DFT results

Compound	Space group	Case	Method	Remark	Result	observed
rock-salt CaTe	-	-	LDA	-	incompressibility 44 GPa	bulk modulus 42 GPa (NaCl type, mean cation polyhedral modulus, equals crystal's by symmetry)
NaCl	-	-	rVV10	-	formation enthalpy -2.02 eV atom⁻¹	formation enthalpy -411.15 kJ/mol (298.15 K)
defect chalcopyrite HgGa$_2$Se$_4$	-	-	r²SCAN	-	binding energy per atom relative to free atoms 2.93 eV atom⁻¹	-
chalcopyrite MgSiP2	I-42d	-	r2SCAN+D4	-	lattice constant a 5.706 angstrom; length of lattice vector c 10.148 angstrom	a = 5.721 Å
tetragonal spinel LiZnNbO$_4$	P4$_3$22	-	r2SCAN0	-	formation enthalpy -2.52 eV atom⁻¹	-
Cs$_2$CrO$_4$	Pnma	-	PBE+U	-	volume 22.6 Å³ per atom	volume 20.71 Å³/atom (diffraction)
PrB$_6$	Pm-3m	structure from r2SCAN relaxation	HSE06	4f levels left out	computed energy band gap 0.00 eV	-
spinel CuRh$_2$S$_4$	Fd-3m	-	MS2	-	volume 16.9 Å³ per atom	volume 16.76 Å³/atom (diffraction)
NaB15	Imma	-	B3LYP	-	formation enthalpy -0.10 eV atom⁻¹	-
millerite (NiS)	-	-	rVV10	-	net magnetic moment μ 0.00 μ_B/atom	-
RuIn$_3$	P4$_2$/mnm	structure from r2SCAN relaxation	G0W0@r2SCAN, plus r2SCAN's shift by spin-orbit coupling	-	computed smallest valence-to-conduction band separation at the same k-point 0.90 eV	-
CsLiSO$_4$	Pnma	-	HSE06	-	formation enthalpy -1.98 eV atom⁻¹	-
alpha-SrTa$_2$O$_6$	-	-	r²SCAN	-	lattice constant a 11.047 angstrom; length of lattice vector b 7.637 angstrom; length of lattice vector c 5.623 angstrom	a = 11.013, b = 7.632, c = 5.621 Å (diffraction, on the paper's own axes)
Tb$_4$GaSbS$_9$	Aea2	-	r2SCAN0	-	volume 22.0 Å³ per atom	volume 21.94 Å³/atom (293 K, diffraction)
monoclinic GaTe	-	-	PBE	-	highest Γ-point phonon frequency including LO-TO splitting 269 cm⁻¹	-
Ni$_3$Sn$_4$	C2/m	-	r2SCAN+D3	-	lattice constant a 12.117 angstrom; length of lattice vector b 4.035 angstrom; length of lattice vector c 5.175 angstrom; unit-cell angle β 105.16 °	a = 12.214, b = 4.06, c = 5.219 Å (diffraction, on the paper's own axes)
alpha-BiTaO$_4$	-	-	LDA	-	total (electronic + ionic) dielectric constant 57.1	BiTaO4 (phase not stated): static permittivity 43.5 (ceramic, microwave frequency)
BeAl$_6$O$_{10}$	P2$_1$/c	-	revTPSS	-	lattice constant a 8.963 angstrom; length of lattice vector b 13.879 angstrom; length of lattice vector c 9.594 angstrom; unit-cell angle β 90.03 °	-
double perovskite Ba₂CoWO₆	-	-	PBE+D3	-	lattice constant a 8.095 angstrom	a = 8.106 Å (cubic double perovskite, rock-salt ordered, 300 K, neutron powder diffraction)
corundum-type Mg$_4$Nb$_2$O$_9$	-	-	HSE06+D3	-	volume 10.4 Å³ per atom	volume 10.79 Å³/atom (diffraction)
CoS2	Pa-3	-	RPBE	-	net magnetic moment μ 0.33 μ_B/atom	saturation moment per atom 0.3 μB (pyrite)
Rb5Li6B11O22	C2	on the r2SCAN structure	QSGW with the vertex	-	computed smallest valence-to-conduction band separation at the same k-point 9.43 eV	-
Ti$_2$Ag	I4/mmm	-	BEEF-vdW	-	formation enthalpy -0.03 eV atom⁻¹	formation enthalpy -6.901 kJ/mol (powder, direct synthesis calorimetry)
ThMn12-type TiBe$_{12}$	-	-	r2SCAN+D4	-	elastic modulus C$_{33}$ 312 GPa; elastic modulus C$_{44}$ 139 GPa; elastic modulus C$_{66}$ 125 GPa	-